First-principles data

crystal; symmetry; system; expt.; method; modulus of rigidity [GPa]; modulus of elasticity [GPa]
HfTiCo₆Be₂B₂; P6/mmm, No. 191; spin-restricted; -; r²SCAN; 120; 304
ThSiS; I4/mmm, No. 139; -; -; r²SCAN; 67.5; 168
NaYF₄; P3, No. 143; -; -; r²SCAN; 44.6; 114
SrC₆; R-3m, No. 166; -; -; r²SCAN; 98; 239
Heusler ScPt₂Al; -; -; -; r²SCAN; 14; 41
HfPdGa; P-62m, No. 189; -; -; r²SCAN; 70; 184
LiMnAs; P4/nmm, No. 129; -; -; r²SCAN; 36; 87
Y₂Ni₂Sn; P4/mbm, No. 127; spin-restricted; -; r²SCAN; 39; 102
LiRuZn₂; Fm-3m, No. 225; -; -; r²SCAN; 42; 114
Hf₃Co₂Ni₂Si₄; Imm2, No. 44; -; -; r²SCAN; 128; 315
λ-WFe₂; -; spin-restricted; -; r²SCAN; 148; 386
Th2Ni2Sn; Cmmm; -; -; r²SCAN; 35; 94
LaEuSi₄; I-4m2, No. 119; -; -; r²SCAN; 45.8; 114
MnTiO₄; I4₁md, No. 109; -; -; r²SCAN; 120; 309
Hf₄NiCu; I422, No. 97; -; -; GGA-PBE; 20; 56
SnTaS₂; P6₃/mmc, No. 194; -; -; GGA-PBE; 31; 82
Li₂ZnWO₅; P4/nmm, No. 129; -; -; r²SCAN; 34.1; 90
ThRhSn; P-62m, No. 189; -; -; r²SCAN; 53; 139
CsBaAl₂Si₂; P-3m1, No. 164; -; -; r²SCAN; 29; 69
CaZnAl; P63/mmc; -; -; r²SCAN; 37; 89
ZrOS; P213; -; -; r²SCAN; 58; 154
YMgTl; P-62m; -; -; GGA-PBE; 39; 94
ThIrGe₃; I4mm, No. 107; -; -; r²SCAN; 39; 105
cotunnite-type UO₂; -; -; UO2 (Fm-3m): shear modulus 83.1 GPa, Young's modulus 180 GPa (ceramic, sintered, 3-10% porosity); r2SCAN+U; 57.8; 157
Th₂SnN₂Br; P4/nmm, No. 129; spin-restricted; -; r²SCAN; 29; 72
Na₂SiSe₃; C2/m, No. 12; -; -; r²SCAN; 6; 15
Cs₂NaSbF₆; Fm-3m, No. 225; -; -; r2SCAN+rVV10; 22; 55
HfTaRu₂; Fm-3m, No. 225; spin-restricted; -; GGA-PBE; 57; 157
Pd3Pt2In6; P4/mmm; -; -; GGA-PBE; 27.9; 77
Sc2Bi; P63/mmc; no spin; -; r²SCAN; 21; 57
ScMgAg; P4/mmm, No. 123; -; -; r²SCAN; 31; 81
Sc3Ni3BeSi2; P-62m; -; -; r²SCAN; 76; 192